First-principles data

- In3Te4 (R-3m, no. 166): DFT-LDA density of states within about 0.4 eV of the Fermi energy 0.250 states/eV per atom
- Y3Zn2Al3 (Cmcm, no. 63): GGA-PBEsol density of states within about 0.4 eV of the Fermi energy 0.700 states/eV per atom, shear modulus (VRH average) 50.00 GPa, polycrystalline Young's modulus (Hill) 122.7 GPa, Poisson's ratio νH in the Hill approximation 0.227, polycrystalline longitudinal elastic wave velocity vl 5.466 km/s, transverse wave speed cT in a polycrystalline solid 3.248 km/s
- full-Heusler Co2FeSi: GGA-PBEsol density of states within about 0.4 eV of the Fermi energy 1.135 states/eV per atom, spin polarisation in the vicinity of the Fermi level -66.90 %, largest atomic spin magnetic moment 2.698 μB; vs expt.: ordered moment = 2.6 μB (L2_1 full Heusler, for Fe, 300 K, XMCD at L2)
- Ca2Pd9Bi (P4/mmm, no. 123): r2SCAN+SOC density of states within about 0.4 eV of the Fermi energy 0.611 states/eV per atom
- B2 IrAl, antimony dopant on an aluminum site (SbAl), 1 in 16: HSE06 hybrid DFT density of states within about 0.4 eV of the Fermi energy 0.446 states/eV per atom
- Al6N4PSb (Cm, no. 8), neutral vacant aluminum site (VAl) (site 2 of 6), 24-atom cell: GGA-PBEsol density of states within about 0.4 eV of the Fermi energy 0.203 states/eV per atom
- TiAu4 (I4/m): optB88-vdW density of states within about 0.4 eV of the Fermi energy 0.783 states/eV per atom
- Ir7Cu (Fm-3m, no. 225): GGA-PBEsol density of states within about 0.4 eV of the Fermi energy 1.185 states/eV per atom
- SrHf2N3 (C2/m, no. 12), chlorine dopant on a nitrogen site (ClN) (4-fold site), 1 in 15: optB88-vdW density of states within about 0.4 eV of the Fermi energy 0.251 states/eV per atom
- Mn4C (Pm-3m, no. 221), neutral vacant manganese site (VMn) (12-fold site), 40-atom cell: r2SCAN+rVV10 density of states within about 0.4 eV of the Fermi energy 0.741 states/eV per atom, spin polarisation in the vicinity of the Fermi level -30.89 %, total spin moment per cell 95.06 μB, largest atomic spin magnetic moment 3.992 μB
- Ta2NbMoSe8 (P-6m2, no. 187): rev-vdW-DF2 density of states within about 0.4 eV of the Fermi energy 0.548 states/eV per atom
- La2PdCu3Al4 (P-4m2, no. 115), neutral lanthanum-on-copper antisite defect (LaCu) (4-fold site), 40-atom cell: r2SCAN meta-GGA density of states within about 0.4 eV of the Fermi energy 0.573 states/eV per atom
- NiNb2S6 (C2/m, no. 12), neutral vacant niobium site (VNb), 27-atom cell: vdW-DF-cx density of states within about 0.4 eV of the Fermi energy 0.319 states/eV per atom
- TaIrNi4 (F-43m, no. 216): r2SCAN meta-GGA density of states within about 0.4 eV of the Fermi energy 1.004 states/eV per atom
- Ti4WAl2C3 (R3m, no. 160), neutral vacant titanium site (VTi) (site 3 of 4), 40-atom cell: GGA-PBEsol density of states within about 0.4 eV of the Fermi energy 0.469 states/eV per atom
- Sr2Cu3InSn4 (P-4m2, no. 115): PBEsol+D3(BJ) density of states within about 0.4 eV of the Fermi energy 0.332 states/eV per atom